Calculated properties

Task: estimate the GFN1-xTB (tight binding) result for VMo3Se8 (Imm2) (remark: doubtful: it relaxed to a cell whose proportions differ from the given one's by over 8%).
Answer: calculated band gap 0.00 eV

Q: What does GW (G0W0@PBEsol) give for 2H-SiC (uniaxially strained by -2.25% along [112̄0], zero transverse strain)?
A: The calculated band gap is 2.90 eV.
In experiments on unstrained SiC (2H, P63mc), the band gap is 3.2 eV.

Task: estimate the GW (G0W0@PBEsol) result for wurtzite AlSb (P63mc) (-4.5% biaxial strain in the (0001) plane).
Answer: calculated band gap 1.20 eV
Experimentally, unstrained AlSb (F-43m) has a band gap of 1.58 eV (indirect).

Task: estimate the DFT-PBEsol result for ZrSn₃O₈ (No. 3).
Answer: calculated band gap 2.34 eV

Task: estimate the GW (G0W0@PBEsol) result for stishovite (SiO₂).
Answer: calculated band gap 7.79 eV
Measurements on SiO2 (P42/mnm) find an optical gap of 8.75 eV (single crystal, 290 K, optical absorption threshold).

Q: What does DFT (r2SCAN) give for hexagonal La₂O₃ (No. 164) (+1.5% biaxial strain parallel to (0001))?
A: The calculated band gap is 4.10 eV.
As measured, unstrained La2O3 (P-3m1) has a band gap of 5.7 eV.

Task: estimate the HSE03 result for Ge₂N₂O (No. 9).
Answer: calculated band gap 3.80 eV

Q: What does vdW-DF-cx give for rock-salt HfC (Fm-3m) (+2.25% shear strain between [001] and [110])?
A: The calculated band gap is 0.00 eV.

Task: estimate the revPBE result for cubic LaAlO₃ (No. 221) (+2% biaxial strain parallel to (001)).
Answer: calculated band gap 3.19 eV
In the lab, unstrained LaAlO3 (perovskite) shows a band gap of 5.6 eV (d-state bandgap).

Q: What does DFT (r2SCAN) give for Al₆ScInN₈ (No. 166)?
A: The calculated band gap is 1.77 eV.

Q: What does rev-vdW-DF2 give for NiInSi (I4mm)?
A: The calculated band gap is 0.00 eV.

Task: estimate the DFT-PBE result for Cs2RbBiF6 (Fm-3m).
Answer: calculated band gap 4.72 eV